Simulation summary

compound  space group  system  theory  remark  result  observed
B₂BaMgO₅  C2  under biaxial strain of -0.5% in the (100) plane  HSE06 hybrid DFT  -  cell volume per atom 13 Å^3/atom  -
Sc$_4$GeO$_8$  C2/m, #12  -  MACE-MPA-0 (machine-learned potential)  -  modulus of rigidity (Hill average) 52.92 GPa; Hill Young's modulus E$_H$ 137.7 GPa; ν$_{VRH}$ 0.301; polycrystalline P-wave velocity 6.870 km/s; shear sound speed (polycrystalline) 3.663 km/s; θ$_D$ from elastic constants 527.5 K  -
3R graphite (C)  -  at 1 GPa  r2SCAN+rVV10  -  relative volume change -2.107 %  -
YMgLa$_2$  Fm$\bar{3}$m, #225  -  DFT (PBEsol)  -  lowest q = 0 optical phonon frequency ν$_{opt}$ (minus sign if imaginary) 87.67 1/cm  -
Sc4P3N  Pm-3m  -  PET-OMat-S (machine-learned potential)  -  modulus of rigidity (Hill average) 67.30 GPa; Hill Young's modulus E$_H$ 167.9 GPa; largest normal-mode wavenumber at the simulation cell's Brillouin-zone center 368.4 1/cm; ν$_{VRH}$ 0.247; polycrystalline P-wave velocity 7.606 km/s; shear sound speed (polycrystalline) 4.406 km/s  -
B6P2AsSb3  P3m1  -  HSE06 hybrid DFT  -  calculated band gap 0.8 eV  -
LaPd$_4$Pt  Cmmm, #65  -  PET-OMat-S (machine-learned potential)  -  lowest q = 0 optical phonon frequency ν$_{opt}$ (minus sign if imaginary) 34.56 1/cm  -
Cd2SnSiSb4  I-4  -  r2SCAN meta-GGA  -  lowest q = 0 optical phonon frequency ν$_{opt}$ (minus sign if imaginary) 36.84 1/cm  -
Ga$_3$AlSbP$_2$N  Pmm2, #25  -  r2SCAN+SOC  -  cell volume per atom 19 Å^3/atom  -
Be$_6$S$_5$O  P31m, #157  +1.6% biaxial strain in the (0001) plane  PBEsol+D3(BJ)  -  cell volume per atom 13 Å^3/atom  -
Hf$_2$CuSn  P4/mmm, #123  -  optPBE-vdW  -  lowest q = 0 optical phonon frequency ν$_{opt}$ (minus sign if imaginary) 89.33 1/cm  -
MgZn$_2$O$_3$  I4/mmm, #139  +2.25% biaxial strain in the (001) plane, other dimensions held  HSE06 hybrid DFT  -  calculated band gap 3.1 eV  MgZn2O3 (alloy, P63mc): band gap = 3.99 eV (film, optical transmission)
TiZrC  P3m1, #156  -  WC  -  near-Fermi-level density of states (DOS, window half-width ≈ 0.2 eV) 0.727 states/eV per atom; Fermi-surface average of v$_F$ 2.586 10⁵ m/s  -
AlBAs$_2$  P$\bar{4}$m2, #115  +0.5% biaxial strain in the (001) plane  DFT-LDA  -  calculated minimum direct band gap 0.682 eV  -
ordered In$_{0.2}$Ga$_{0.6}$Al$_{0.2}$Sb  R3m, #160  -  DFT (PBEsol)  -  ΔH$_f$ -0.1 eV per atom  -
ordered Rb$_{0.25}$K$_{0.75}$NaS  I4mm, #107  -  DFT (PBEsol)  doubtful  directional harmonic mean hole mass ⟨1/m$_h$*⟩⁻¹ 1.431 m0  -